crystal; space group; case; method; remark; result; observed
LaIr2B2C; I4/mmm; -; DFT (PBEsol); -; "density ρ 11.96 g/cc; energy above the convex hull of competing phases 46 meV per atom; DOS at EF 0.38 per eV per atom"; -
RuMnLu; Imma; (101) surface; RPBE; on (101), C next to Lu and Mn, O to Lu, at a higher saddle than the lowest, with the bond at 1.28 Å; RPBE energy of the CO dissociation transition state relative to the gas-phase molecule and clean surface -1.30 eV; -
FeSbS; P21/c; -; DFT (r2SCAN); -; atomic volume 16 A^3/atom; volume = 16.59 Å³/atom (diffraction)
CaSc2O4 (calcium scandium oxide); Pnma; -; hybrid DFT (HSE06); -; formation energy per atom -3.5 eV per atom; -
rutile germanium(IV) oxide; -; neutral O vacancy; r²SCAN with the RPA's correction; -; oxygen vacancy energy E_vac with the random-phase approximation (RPA) correction 5.26 eV; -
Ti2CN; R-3m; -; RPA on RPBE's orbitals, for r²SCAN's lowest face; -; surface energy γ (RPA) 1.81 J m⁻²; -
Ag2PbO2; C2/c; -; hybrid DFT (HSE06); -; formation energy per atom -0.5 eV per atom; -
MgNa2SiO4; Pc; (010) surface; band alignment (HSE06, as a correction to r²SCAN+rVV10); about 0.4 eV more on a face of like energy; band-edge margin for hydrogen production at pH 7 with the HSE06 hybrid functional 3.15 eV; -
Gd2Ti2O7; Fd-3m; (110) surface; DFT (r2SCAN); -; adsorption energy E_ads of NH3 on a surface metal or metalloid cation -1.03 eV; -
Ta3YN6; Pmc21; (110) surface; DFT (r2SCAN); -; E_surf 1.2 J m⁻²; -
LiH5C3O4; P21/c; -; hybrid DFT (HSE06); -; calculated electronic band gap 6.8 eV; -
Sr3Sn; Pm-3m; -; DFT (r2SCAN); -; "density ρ 4.15 g/cc; cohesive energy (E_coh) 2.61 eV per atom; DOS at EF 0.204 per eV per atom"; -
Zn16Hg8Mg8SeS31; Cm; -; r²SCANh; -; atomic volume 22 A^3/atom; -
Nd2PdO4; Cmce; (311) surface; DFT (r2SCAN); may be polar; E_surf 1.3 J m⁻²; -
Zn2SnGeN4; Pmn21; -; DD-r²SCANH with spin-orbit coupling; -; Eg^dir − Eg (DD-r2SCANH) 0.00 eV; -
Cu12CO16P3; P3m1; -; DFT (r2SCAN); -; atomic volume 11 A^3/atom; -
KSbS2; C2/c; -; DFT (r2SCAN); -; "electron DOS mass 1.46 m₀; hole DOS mass 1.04 m₀; smallest vertical gap to the next band up among states near the conduction band edge 0.00 eV; electron effective mass in the lightest direction 0.44 m₀; heaviest principal electron mass 4.52 m₀; energy separation between the CBM and the opposite-spin conduction band edge 0.00 eV"; -
Sr7Os4O19; C2/m; -; DFT (r2SCAN); -; atomic volume 13 A^3/atom; -
2H-AgCoO2; P63/mmc; (20-21) surface, no spin; r²SCAN+U+rVV10; may be polar; E_surf 1.8 J m⁻²; -
monoclinic strontium monoaluminate; -; -; r²SCAN+rVV10; -; formation energy per atom -3.4 eV per atom; formation enthalpy = -2338.9 kJ/mol (α, 298 K)
Rh3Pr2Ge; R-3m; (01-12) surface; RPBE; -; "adsorption energy of atomic oxygen at the GGA-RPBE level -0.90 eV; adsorption energy of atomic nitrogen at the GGA-RPBE level -0.54 eV; ΔE_N* − ΔE_O* (RPBE) 0.356 eV"; -
TiScGe; I4/mmm; -; DFT (r2SCAN); -; "maximum on-site magnetic moment 0.91 μB; magnetisation μ0M 0.34 T; magnitude of the spin polarisation P at the Fermi energy 42 %; energy advantage of parallel spin alignment over the best alternative arrangement 34 meV per magnetic atom"; -
CdSnSb2; I-42d; interstitial Mg; the study of a defect (r²SCAN+rVV10, against HSE06's band edges); -; "defect formation energy for a midgap Fermi level, minimized over the allowed atomic chemical potentials 0.95 eV; energy to form the interstitial from its elemental reservoir at a mid-gap Fermi level 0.16 eV"; -
In3RhMgY; Pmma; -; DFT (r2SCAN); -; calculated electronic band gap 0.0 eV; -